* Ag2In in Immm, orthorhombic: LDA (remark: doubtful: it includes the strain energy of another functional's geometry) energy of formation -0.05 eV per atom
* W4Nb3 in I4/mmm: r²SCAN+SOC density of states within about 0.2 eV of the Fermi level 0.494 states/eV per atom
* Al5N3PAs in Imm2, orthorhombic: HLE17 calculated smallest direct gap 0.826 eV
* LaYIn2O6 in Pmn21, orthorhombic: SevenNet-0 (machine-learned potential) bulk modulus 138 GPa
* BaGeAs2O8 in C2/m, +1% biaxial strain in the (001) plane, other dimensions held: LDA calculated smallest direct gap 3.142 eV
* RbMoTeO6 in P312, trigonal, +1% uniaxial deformation along [0001]: OFR2 volume 16.8 Å³ per atom
* BeCd3SeTe3 in Pmm2, orthorhombic: PBEsol (remark: without LO-TO splitting) top optical phonon 421 cm⁻¹
* CuCd2GaO4 in I-42m, tetragonal: r²SCAN (remark: without LO-TO splitting) top optical phonon 621 cm⁻¹
* Zn5S4Te in R3m, rhombohedral: r²SCAN volume 21.3 Å³ per atom
* Ni2In3 in P-3m1: WC density of states within about 0.2 eV of the Fermi level 0.339 states/eV per atom
* Na2GaI3 in Immm, orthorhombic: SCAN energy of formation -1.19 eV per atom
* YbWF6 in Fm-3m, cubic: PBEsol bulk modulus 72 GPa
* GeSiO4 in Pmmm, orthorhombic: r²SCAN lattice constant a 2.770 Å, lattice constant b 6.079 Å, lattice constant c 6.096 Å, density 5.330 g/cm³, mean distance to the nearest neighbour 1.811 Å
* TiPtSe4 in P-3m1: optB88-vdW lowest optical phonon at the zone centre (negative if imaginary) 21.61 cm⁻¹
* TaNb2HfN4 in Pmm2, orthorhombic: r²SCAN density of states within about 0.2 eV of the Fermi level 0.388 states/eV per atom
* dhcp Pd in P63/mmc, -1.6% uniaxial strain along [11-20]: PBEsol volume 14.5 Å³ per atom [experiment: unstrained Pd (Fm-3m): volume = 14.71 Å³/atom (diffraction)]